ZrS2, isolated sheet, +1.2% in-plane uniaxial strain perpendicular to the shortest lattice vector | MACE-MPA-0 (machine-learned potential) (remark: without LO-TO splitting) | top zone-centre optical mode 309 cm^-1
In3Pb (Cmmm), on the lattice of In3Ga | PET-OMAD-S (machine-learned potential) (remark: doubtful: it relaxed to a cell whose proportions differ from the given one's by over 8%; without LO-TO splitting) | top zone-centre optical mode 136 cm^-1
Ti2HfBa3O9 (Amm2, No. 38) | MACE-MPA-0+D3(BJ) (machine-learned potential) (remark: without LO-TO splitting) | top zone-centre optical mode 753 cm^-1
Sc2S2Se (P-3m1, No. 164) | PBE+D3(BJ) (remark: without LO-TO splitting) | top zone-centre optical mode 368 cm^-1
NbGe2Sb (R3m, No. 160) | PET-OMat-S (machine-learned potential) (remark: doubtful: it relaxed to a cell whose proportions differ from the given one's by over 8%; without LO-TO splitting) | top zone-centre optical mode 225 cm^-1
RuHfSrBaO6 (F-43m, No. 216) | MACE-MPA-0 (machine-learned potential) (remark: without LO-TO splitting) | top zone-centre optical mode 755 cm^-1
Cu2Ni (Fm-3m, No. 225) | LDA (remark: without LO-TO splitting) | top zone-centre optical mode 285 cm^-1
HfTiSiGe (Pmmm, No. 47) | PET-OMAD-S (machine-learned potential) (remark: without LO-TO splitting) | top zone-centre optical mode 344 cm^-1
Na3LiS4 (P-3m1) | PBEsol (remark: without LO-TO splitting) | top zone-centre optical mode 430 cm^-1
NbLi3S2Te2 (Cmm2, No. 35) | PET-OMat-S (machine-learned potential) (remark: without LO-TO splitting) | top zone-centre optical mode 404 cm^-1
ordered Si0.5Ge0.5 (P1, No. 1), under 5 GPa pressure | SevenNet-0 (machine-learned potential) (remark: doubtful; without LO-TO splitting) | top zone-centre optical mode 388 cm^-1 [measured: Si0.5Ge0.5 (diamond-type random alloy, Fd-3m): highest zone-centre phonon = 490 cm⁻¹ (film, 300 K, Raman scattering)]
SnCdP2 (P-4m2, No. 115), under 2 GPa pressure | MACE-MPA-0 (machine-learned potential) (remark: without LO-TO splitting) | top zone-centre optical mode 311 cm^-1